DFT results

dicobalt nitride in Pnnm by HSE06 -> volume 8.7 Å³ per atom [experimental value: volume 9.52 Å³/atom (diffraction)]
Ta2Nb3Mn in R-3m by r2SCAN (remark: doubtful) -> density 11.18 g/cm³
La2TiNbGe2 in P-4m2 by AM05 -> volume 22.6 Å³ per atom
Ta10VMo in C2/m by r2SCAN -> mean distance from the Mo site to its 8 nearest neighbours 2.785 Å
In6PSb5 in C222, at 0.5 GPa by PBEsol -> volume 32.6 Å³ per atom
ordered Mg0.8Zn0.2Te in R3m by TASK -> hole mass (harmonic mean over directions) 0.499 m_e
Li2Cd2BrCl5 in P1 by MACE-MPA-0 (machine-learned potential) -> volume 23.2 Å³ per atom
strontium telluride in R3m by rSCAN -> computed smallest direct gap 2.786 eV [experimental value: SrTe (Fm-3m): smallest direct gap 3.6 eV (optical spectroscopy)]
zinc gallate spinel, +3% uniaxial strain along [110] by PBEsol (remark: without LO-TO splitting) -> highest zone-center phonon frequency 671 cm⁻¹ [experimental value: unstrained ZnGa2O4 (Fd-3m): highest zone-centre phonon 714 cm⁻¹ (Raman)]
Zn2SiO4-III in Pnma by PBEsol -> lowest optical phonon at the zone centre (negative if imaginary) 65.78 cm⁻¹
chalcopyrite zinc silicon arsenide in I-42d, at 3 GPa by PBEsol -> change in volume -3.594 %
ZrAgInAl in Pmmm by LDA -> volume 18.3 Å³ per atom
Ag2CoSnS4 in I-42m, -1.6% biaxial strain in the (100) plane by HSE06 -> volume 22.8 Å³ per atom
HfTi2V6Mn3 in Immm, -2.4% biaxial strain in the (001) plane by BEEF-vdW -> density of states within about 0.4 eV of the Fermi level 1.047 states/eV per atom
4H-Au in P63/mmc by PBEsol -> volume 17.0 Å³ per atom [experimental value: Au (Fm-3m): volume 16.88 Å³/atom (293 K, diffraction)]
sulvanite-type copper vanadium telluride by M06 -> computed band gap 1.97 eV
AgZn3InO5 in P1 by r2SCAN -> lowest optical phonon at the zone centre (negative if imaginary) 47.24 cm⁻¹
InGaAl2Sb2As2 in Cm, +3.6% uniaxial strain along [010] by vdW-DF-C09 -> computed smallest direct gap 0.301 eV
antiperovskite Ca3SnO in Pm-3m, +2.25% biaxial strain in the (110) plane by HSE06 (remark: without LO-TO splitting) -> highest zone-center phonon frequency 282 cm⁻¹
Mg2Zn3Te5 in Imm2 by PET-OMAD-S (machine-learned potential) -> mean lattice thermal conductivity at 300 K 8.954 W/(m K), mean lattice thermal conductivity at 300 K with a single isotope of each element 9.210 W/(m K)
ordered AlAs0.4Sb0.6 in I-4m2, on the lattice of Ga5As2Sb3 by HSE06 -> computed smallest direct gap 1.686 eV
Rb2NaRhI6 in P-3m1 by r2SCAN -> mean electronic relative permittivity 3.681, long-wavelength refractive index (mean over directions) 1.919
WV in Pm-3m by HSE06 -> formation energy -0.10 eV per atom
Al3BP3As in Pmm2, +1.5% biaxial strain in the (001) plane by DD-RSH-CAM -> computed smallest direct gap 1.580 eV